According to HSE06, the (11-20) surface plane of rhombohedral Y3In2N5 [R-3m] (5.2 Å slab) has a theoretical band-gap energy of 0.76 eV.

According to PBEsol, the (100) surface plane of monoclinic CrPAs [C2/m] (3.6 Å slab) (remark: doubtful) has a theoretical band-gap energy of 0.00 eV.

At the PBEsol level, the (110) surface plane of monoclinic Ge3Sn [C2/m] (8.0 Å slab, dangling bonds saturated with H) shows a theoretical band-gap energy of 1.06 eV.

At the HSE06 level, chalcopyrite AgGaSe2 [I-42d] shows a theoretical band-gap energy of 1.31 eV. Measurements on it find a band gap of 1.83 eV.

According to rev-vdW-DF2, the (101) surface plane of tetragonal Pt2Si (13.1 Å slab) has a theoretical band-gap energy of 0.00 eV.

According to PBE+rVV10L, a 2D sheet of orthorhombic GeS (5 layers thick) has a theoretical band-gap energy of 1.22 eV. When GeS (Pnma) is measured, the band gap is 1.6 eV (nanostructure, 60 layers, absorption edge).

At the PBEsol level, orthorhombic Zr2SiGe [Pmmm] shows a theoretical band-gap energy of 0.00 eV.

According to r2SCAN, a sheet of HfPtSe2Te2 [Pm] (2 layers) has a theoretical band-gap energy of 0.00 eV.

According to PBEsol, a 2D sheet of AlB3N4 has a theoretical band-gap energy of 4.16 eV.

At the PBEsol level, monoclinic YLu3O3S3 [Pm] shows a theoretical band-gap energy of 2.06 eV.

At the PBE+D3(BJ) level, a sheet of MoSeTe [R3m] (4 layers) shows a theoretical band-gap energy of 0.00 eV.

At the HSE06@PBE level, the (010) surface plane of orthorhombic Na2PtO2 [Immm] (4.6 Å slab) (remark: doubtful: the step to a band edge, which was taken from another method's bands, may not hold here) shows a theoretical band-gap energy of 1.46 eV.

At the PBEsol level, the (100) surface of Pb2SSe [P4/nmm] (6.4 Å film) shows a theoretical band-gap energy of 0.53 eV. As measured, bulk PbS0.5Se0.5 (alloy, Fm-3m) has a band gap of 0.33 eV (300 K).

According to PBEsol, Rh2P [Fm-3m] has a theoretical band-gap energy of 0.00 eV. When it is measured, the band gap is 0 eV (C1, a metal, no gap).

At the PBEsol level, the (101) surface plane of tetragonal Bi2O2Se [I4/mmm] (3.7 Å slab) shows a theoretical band-gap energy of 1.68 eV.

According to revTPSS, the (100) surface plane of orthorhombic CsCNS [Pnma] (4.0 Å slab) has a theoretical band-gap energy of 4.56 eV.